In the lab, MoP (P-6m2) shows a volume of 14.35 Å³/atom (diffraction). WC-type MoP was studied in vdW-DF-C09, where its volume equals 14.3 Å³/atom.
Experimentally, LiZn (Fd-3m) has a volume of 15.14 Å³/atom (diffraction). Within PET-OMAD-S (machine-learned potential), orthorhombic LiZn (Pmma) is found to have a volume of 14.3 Å³/atom.
Experimentally, YB2 (P6/mmm) has a volume of 11.98 Å³/atom (diffraction). AlB2-type YB2 was studied in PBE, where its volume equals 12.1 Å³/atom.
Experiment gives NbPd3 (I4/mmm) a volume of 14.90 Å³/atom (diffraction). Within PET-OMat-S (machine-learned potential), D022 NbPd3 is found to have a volume of 15.7 Å³/atom.
In experiments on Li2Se (Fm-3m), the volume is 18.05 Å³/atom (diffraction). Within AM05, antifluorite Li2Se (Fm-3m) is found to have a volume of 17.9 Å³/atom.
When SrO (Fm-3m) is measured, the volume is 17.19 Å³/atom (298 K, diffraction). NaCl-type SrO was studied in PET-MAD-S 1.6 (machine-learned potential), where its volume equals 17.2 Å³/atom.
Experimentally, BaAlGeH (P3m1) has a volume of 21.32 Å³/atom (300 K, diffraction). Within PET-MAD-S 1.6 (machine-learned potential), trigonal BaAlGeH (P3m1) is found to have a volume of 21.5 Å³/atom.
Experimentally, ZnSe (F-43m) has a volume of 22.55 Å³/atom (diffraction). sphalerite ZnSe was studied in PBE, where its volume equals 23.5 Å³/atom.
In the lab, unstrained SiC (P63mc) shows a volume of 10.34 Å³/atom (diffraction). 2H-SiC (P63mc) (-2.25% biaxial strain in the (10-10) plane) was studied in PBE, where its volume equals 10.2 Å³/atom.
B2 CoAl (Pm-3m) was studied in r²SCAN, where its volume equals 11.3 Å³/atom.
TiGa (Pm-3m) was studied in MACE-MPA-0 (machine-learned potential), where its volume equals 16.2 Å³/atom.
When unstrained Ta (Im-3m) is measured, the volume is 18.06 Å³/atom (diffraction). cubic Ta (Im-3m) (-0.5% biaxial strain in the (001) plane) was studied in CHGNet 0.3.0 (machine-learned potential), where its volume equals 18.3 Å³/atom.
Experimentally, unstrained NaNCO (R3m) has a volume of 13.93 Å³/atom (diffraction). Within LDA, rhombohedral NaNCO (R3m) (+1.2% biaxial strain in the (0001) plane) is found to have a volume of 13.2 Å³/atom.
Measurements on CsCl (Fm-3m) find a volume of 43.24 Å³/atom (diffraction). rock-salt CsCl (Fm-3m) was studied in PBEsol, where its volume equals 41.1 Å³/atom.
Experiment gives SiO2 (P42/mnm) a volume of 7.75 Å³/atom (diffraction). Within PBE, rutile-type SiO2 is found to have a volume of 8.0 Å³/atom.
Experimentally, Sb (R-3m) at ambient pressure has a volume of 30.14 Å³/atom (diffraction). Within LDA, rhombohedral Sb (R-3m) (at 1 GPa) is found to have a volume of 29.2 Å³/atom.
Experiment gives unstrained Li2PdO2 (Immm) a volume of 10.41 Å³/atom (diffraction). Within PBEsol, orthorhombic Li2PdO2 (Immm) (-1.5% uniaxial strain along [010]) is found to have a volume of 10.2 Å³/atom.
rhombohedral Zr2CN (R-3m) was studied in r²SCAN, where its volume equals 12.6 Å³/atom.
Within PBEsol, LaNbS4 (C2/c) is found to have a volume of 22.6 Å³/atom.
Experiment gives unstrained HfPtSi (Pnma) a volume of 15.91 Å³/atom (diffraction). Within PBEsol, cubic HfPtSi (F-43m) (-1.5% biaxial strain in the (111) plane) is found to have a volume of 18.1 Å³/atom.
rhombohedral GaAlN2 (R3m) (-0.8% biaxial strain in the (0001) plane) was studied in rev-vdW-DF2, where its volume equals 10.9 Å³/atom.
In experiments on unstrained SrZn2Sb2 (P-3m1), the volume is 27.06 Å³/atom (diffraction). trigonal SrZn2Sb2 (P-3m1) (+3% biaxial strain in the (0001) plane) was studied in r²SCAN, where its volume equals 28.3 Å³/atom.
Within PBEsol, tetragonal Rb2IF (P4/mmm) is found to have a volume of 39.5 Å³/atom.
When NbC (Fm-3m) is measured, the volume is 11.16 Å³/atom (diffraction). hexagonal NbC (P6_3/mmc) was studied in PBE, where its volume equals 11.3 Å³/atom.